How well do first-principles methods describe wurtzite GaN (P63mc)?

### Density
| source | value | notes |
|---|---|---|
| r²SCAN+D4 | 6.15 g/cm³ | calculated |
| r²SCAN+rVV10 | 6.15 g/cm³ | calculated |
| hybrid DFT (HSE06) | 6.11 g/cm³ | calculated |
| DFT (r2SCAN) | 6.11 g/cm³ | calculated |
| DFT (PBE) | 5.909 g/cm³ | calculated |
| HSE06+D3 | 6.25 g/cm³ | calculated |
| r²SCANh | 6.16 g/cm³ | calculated |
| DFT (PBEsol) | 6.113 g/cm³ | calculated |
| DFT (LDA) | 6.268 g/cm³ | calculated |
| measured | 6.15 g/cm³ | wurtzite |
| measured | 6.1 g/cm³ | wurtzite, 300 K |
| measured | 6.07 g/cm³ | hexagonal |
| measured | 6.087 g/cm³ | - |

### C13
| source | value | notes |
|---|---|---|
| RPBE | 67.22 GPa | calculated |
| hybrid DFT (HSE06) | 91.68 GPa | calculated |
| GFN1-xTB (tight binding) | 49.37 GPa | calculated |
| r²SCAN+D4 | 98.4 GPa | calculated |
| r²SCAN+D3 | 98.3 GPa | calculated |
| HSE06+D3 | 105 GPa | calculated |
| DFT (PBE) | 78.22 GPa | calculated |
| r²SCAN+rVV10 | 98.5 GPa | calculated |
| DFT (LDA) | 100.4 GPa | calculated |
| PET-OMat-S+D3(BJ) (machine-learned potential) | 74.11 GPa | calculated |
| OFR2 | 90.5 GPa | calculated |
| PBE0 | 97.4 GPa | calculated |
| DFT (r2SCAN) | 94.46 GPa | calculated |
| DFT (PBEsol) | 92.34 GPa | calculated |
| measured | 106 GPa | wurtzite |
| measured | 110 GPa | wurtzite, 298 K |
| measured | 92 GPa | wurtzite, single crystal, 303 K, resonant ultrasound spectroscopy with laser-Doppler interferometry |

### Bulk modulus
| source | value | notes |
|---|---|---|
| PBE0 | 200 GPa | calculated |
| SevenNet-0+D3(BJ) (machine-learned potential) | 186.8 GPa | calculated |
| DFT (r2SCAN) | 197 GPa | calculated |
| SevenNet-l3i5 (machine-learned potential) | 175.1 GPa | calculated |
| DFT (PBEsol) | 188.6 GPa | calculated |
| MACE-MPA-0 (machine-learned potential) | 155.2 GPa | calculated |
| r²SCANh | 204 GPa | calculated |
| PET-OMat-S+D3(BJ) (machine-learned potential) | 174.2 GPa | calculated |
| DFT (LDA) | 198.8 GPa | calculated |
| r²SCAN+rVV10 | 201 GPa | calculated |
| DFT (PBE) | 171 GPa | calculated |
| MACE-MPA-0+D3(BJ) (machine-learned potential) | 162.2 GPa | calculated |
| hybrid DFT (HSE06) | 199 GPa | calculated |
| rev-vdW-DF2 | 177 GPa | calculated |
| measured | 200 GPa | recommended rounded value |
| measured | 195 GPa | wurtzite |
| measured | 188 GPa | hexagonal |